DFT results

formula	symmetry	case	functional	remark	result	observed
Lu2YAl3O9	Cmmm	-	DFT (LDA)	doubtful: it includes the strain energy of another functional's geometry	heat of formation -3.49 eV/atom	-
Pt2Al3	P-3m1	at 12 GPa	DFT (LDA)	-	density of states within about 0.2 eV of the Fermi energy 0.162 states/eV per atom	-
In3GaSb2As2	R3m	-	SevenNet-l3i5 (machine-learned potential)	-	softest optical mode frequency at q = 0 (negative if unstable) 17.28 cm^-1	-
InGaPAs	R3m	-	DFT-PBEsol	-	softest optical mode frequency at q = 0 (negative if unstable) 54.32 cm^-1	-
SiGe3	P-4m2	-1% biaxial strain in the (001) plane	GFN1-xTB (tight binding)	-	E_strain 1.677 meV/atom; average in-plane stress (σxx + σyy)/2 (tensile > 0) -1.119 GPa	-
HgZnSe2	P3m1	at 1.5 GPa	DFT-PBE	-	calculated band-gap energy 0.00 eV	-
SnNbMoSe6	P3m1	at 8 GPa	DFT (LDA)	-	calculated band-gap energy 0.00 eV	-
TiSi3C4	P3m1	-0.8% biaxial strain in the (0001) plane	GFN1-xTB (tight binding)	-	volume per atom 11.1 A^3/atom	-
LaAl3C3	P63/mmc	-	DFT-PBEsol	-	volume per atom 13.3 A^3/atom	-
Cs2CoSe2	Ibam	-1.6% biaxial strain in the (100) plane	DFT-PBEsol	not the ground state	highest spin moment of any atom 2.147 μB; average in-plane stress (σxx + σyy)/2 (tensile > 0) -0.051 GPa	-
CsBiNb2O7	P4/mmm	-	DFT (r2SCAN)	-	calculated band-gap energy 1.99 eV	-
InScNAs	P3m1	on the lattice of InGaNAs	DFT-PBE	-	average nearest-neighbour interatomic distance 2.270 Å; ⟨dNN⟩ (Sc site, 3-fold coordination) 2.169 Å	-
ZrTi2O6	C2	-	DFT-PBE	-	heat of formation -3.05 eV/atom	-
BaAlSiH	P3m1	-	HSE06@PBE	-	calculated band-gap energy 1.17 eV	-
HfSi3O8	C2	-	DFT-PBE	-	⟨dNN⟩ (Hf site, 4-fold coordination) 1.939 Å	-
rock salt CdTe	-	-	DFT-PBEsol	-	density of states within about 0.2 eV of the Fermi energy 0.438 states/eV per atom; Fermi-surface average of vF 5.802 10⁵ m/s	-
Ge7Si3	R3m	-	hybrid DFT (HSE06)	-	calculated lowest direct band-gap energy E_dir 1.107 eV	-
KGdIr2S6	P4/mmm	at 1 GPa	DFT-PBE	-	cell parameter a 4.596 Å; length of lattice vector c 9.596 Å; density 6.333 g/cc; average nearest-neighbour interatomic distance 2.507 Å; minimum first-shell distance around Gd 2.963 Å; longest Gd–X distance (X = first-shell neighbor) 3.250 Å	-
NbTi3Si2Ge2	Pmmm	-2% uniaxial strain along [001]	DFT (r2SCAN)	-	longest Ti–X distance (X = first-shell neighbor) 2.970 Å; average Poisson strain 0.864 %	-
InGa5P3As3	Pm	+3% uniaxial strain along [001], other dimensions held	MACE-MPA-0+D3(BJ) (machine-learned potential)	-	E_strain 8.028 meV/atom; applied uniaxial stress (σ > 0 for tension) 3.730 GPa	-
TiZrO4	P-4m2	-	DFT-PBE	-	calculated band-gap energy 2.45 eV	TiZrO4 (alloy, Pbcn): band gap 3.65 eV (diffuse reflectance at room temperature)
Ga4TeSeS2	P3m1	-	PBE+D3(BJ)	-	average nearest-neighbour interatomic distance 2.443 Å; cell parameter a 3.764 Å; length of lattice vector c 15.84 Å; ⟨dNN⟩ (Ga site, 4-fold coordination) 2.460 Å	-
Pb3HfZrTiO9	P3m1	+1% biaxial strain in the (0001) plane	DFT-PBEsol	-	calculated band-gap energy 2.73 eV	-
beta-FeB	Pnma	-2% biaxial strain in the (001) plane	MACE-MPA-0 (machine-learned potential)	-	E_strain 10.02 meV/atom; average in-plane stress (σxx + σyy)/2 (tensile > 0) -10.72 GPa	-